Q: What does RS-DDH give for Rb2Pt3Se4 [Fmmm]?
A: The calculated widest gap near the Fermi level is 2.131 eV and the calculated gap between filled and empty levels is 2.131 eV.

Q: What does PBE0 give for phosphorus replacing selenium (P_Se) (site 4 of 4) in 4M-YSeF (1/16 substitution) (remark: doubtful: the run may have ended in a false, metastable or unconverged electronic or spin state)?
A: The calculated widest gap near the Fermi level is 2.410 eV and the calculated gap between filled and empty levels is 0.462 eV.

Task: estimate the B1WC result for W substituting for Ag in AgAlTe2 [I-42d] (1 in 8) (remark: doubtful: a missing or small moment may come from starting with too little spin, or none).
Answer: calculated widest gap near the Fermi level 0.720 eV, calculated gap between filled and empty levels 0.000 eV, net spin moment of the cell 1 μB and largest spin moment on one atom 0.540 μB
Experimentally, undoped AgAlTe2 (I-42d) has a band gap of 2.27 eV.

Task: estimate the DD-r2SCANH result for zinc replacing aluminum (Zn_Al) in ScIn2AlN4 [R3m] (1/4 substitution).
Answer: calculated widest gap near the Fermi level 2.108 eV, calculated gap between filled and empty levels 0.000 eV, net spin moment of the cell 1 μB and largest spin moment on one atom 0.206 μB

Q: What does vdW-DF-C09 give for LaLuO3 [P63/mmc]?
A: The calculated widest gap near the Fermi level is 3.095 eV and the calculated gap between filled and empty levels is 3.095 eV.
In the lab, LaLuO3 (Pnma) shows an optical gap of 5.6 eV (at an unstated temperature, on a single crystal).

Task: estimate the PBEsol result for gallium replacing silicon (Ga_Si) in chalcopyrite ZnSiAs2 (dopant: Ga, 25%).
Answer: calculated widest gap near the Fermi level 0.874 eV and calculated gap between filled and empty levels 0.000 eV
In experiments on undoped ZnSiAs2 (chalcopyrite, I-42d), the band gap is 1.7 eV (300 K, direct).

Task: estimate the HSE06 result for aluminum replacing lead (Al_Pb) (site 2 of 3) in Pb3TiO5 [P21] (1/12 substitution).
Answer: calculated widest gap near the Fermi level 1.614 eV, calculated gap between filled and empty levels 1.138 eV and net spin moment of the cell 1 μB

Q: What does HSE06 give for ruthenium replacing iron (Ru_Fe) in FeGa3 [P42/mnm] (1/8 substitution)?
A: The calculated widest gap near the Fermi level is 0.836 eV and the calculated gap between filled and empty levels is 0.836 eV.

Task: estimate the HSE06+D3(BJ) result for phosphorus replacing sulfur (P_S) in MoSTe [Pnma] (1/8 substitution) (remark: doubtful: a missing or small moment may come from starting with too little spin, or none).
Answer: calculated widest gap near the Fermi level 0.453 eV, calculated gap between filled and empty levels 0.000 eV, net spin moment of the cell 0.000 μB and largest spin moment on one atom 0.000 μB

Q: What does HSE06 give for magnesium replacing gallium (Mg_Ga) (site 3 of 6) in Ga6AlN2P5 [Cm] (1/12 substitution)?
A: The calculated widest gap near the Fermi level is 1.361 eV and the calculated gap between filled and empty levels is 0.000 eV.

Task: estimate the HSE06+D3(BJ) result for a neutral sulfur-on-selenium antisite defect (S_Se) (site 1 of 5) in In4Ga4S3Se5 [P3m1] (supercell of 48 atoms).
Answer: calculated widest gap near the Fermi level 1.489 eV and calculated gap between filled and empty levels 1.489 eV

Q: What does PBEsol give for arsenic replacing sulfur (As_S) (site 5 of 5) in Mg2Cd2ZnS5 [Imm2] (1/15 substitution)?
A: The calculated widest gap near the Fermi level is 1.198 eV and the calculated gap between filled and empty levels is 0.053 eV.

Task: estimate the OFR2 result for monoclinic Ga2S3 [Cc].
Answer: calculated widest gap near the Fermi level 1.938 eV and calculated gap between filled and empty levels 1.938 eV
In the lab, Ga2S3 (Cc) shows a band gap of 3.2 eV.

Q: What does LDA give for spinel ZnGa2O4 [Fd-3m]?
A: The calculated widest gap near the Fermi level is 2.490 eV and the calculated gap between filled and empty levels is 2.490 eV.

Task: estimate the B3LYP result for mercury replacing zinc (Hg_Zn) in Cd3ZnO4 [Pmn21] (1/4 substitution).
Answer: calculated widest gap near the Fermi level 1.433 eV and calculated gap between filled and empty levels 1.433 eV
In the lab, undoped Cd3ZnO4 (alloy, Fm-3m) shows an optical gap of 2.8 eV.

Q: What does r2SCANh give for Ag2HgGeS2Se2 [C2]?
A: The calculated widest gap near the Fermi level is 0.852 eV and the calculated gap between filled and empty levels is 0.852 eV.

Task: estimate the r2SCAN0 result for sulfur replacing oxygen (S_O) (site 2 of 2) in Ca3RuO6 [R-3] (1/24 substitution) (remark: doubtful: the cells may be in different spin or electronic states, so their differences needn't come from the stated change).
Answer: calculated widest gap near the Fermi level 2.186 eV, calculated gap between filled and empty levels 2.186 eV and largest spin moment on one atom 1.880 μB

Q: What does r2SCAN+rVV10 give for a neutral Y-on-Sc antisite (site 2 of 2) in YSc3Al2N6 [C2/m] (36-atom cell)?
A: The calculated widest gap near the Fermi level is 0.713 eV and the calculated gap between filled and empty levels is 0.713 eV.

Q: What does HSE06 give for magnesium replacing zinc (Mg_Zn) in LiNbO3-type ZnTiO3 [R3c] (1/8 substitution)?
A: The calculated widest gap near the Fermi level is 4.612 eV and the calculated gap between filled and empty levels is 4.612 eV.
In experiments on undoped ZnTiO3 (R-3), the band gap is 3.1 eV.

Task: estimate the r2SCAN result for Cd substituting for Zn (4-fold site) in Zn2HfO4 [Imma] (1 in 8).
Answer: calculated widest gap near the Fermi level 2.570 eV and calculated gap between filled and empty levels 2.570 eV

Q: What does HSE06+D3(BJ) give for SeS [P212121]?
A: The calculated widest gap near the Fermi level is 2.073 eV and the calculated gap between filled and empty levels is 2.073 eV.

Q: What does r2SCAN give for indium replacing molybdenum (In_Mo) in MgMoF6 [P-31c] (1/6 substitution)?
A: The calculated widest gap near the Fermi level is 0.732 eV and the calculated gap between filled and empty levels is 0.000 eV.

Task: estimate the HISS+SOC result for a neutral antimony-on-bismuth antisite defect (Sb_Bi) in Li2BiSbTe4 [P2/m] (supercell of 32 atoms).
Answer: calculated widest gap near the Fermi level 0.715 eV and calculated gap between filled and empty levels 0.715 eV

Task: estimate the HSE12s result for a neutral missing barium atom (v_Ba) in Ba2In2O5 [Pmm2] (supercell of 36 atoms) (remark: doubtful: the moment doesn't fit the electron count, so bands are partly filled on this k-mesh).
Answer: calculated widest gap near the Fermi level 1.433 eV, calculated gap between filled and empty levels 0.000 eV, net spin moment of the cell 1.5 μB and largest spin moment on one atom 0.827 μB
Experimentally, Ba2In2O5 (Ima2) has an optical gap of 2.94 eV (at an unstated temperature, by diffuse reflectance spectroscopy, on a polycrystal).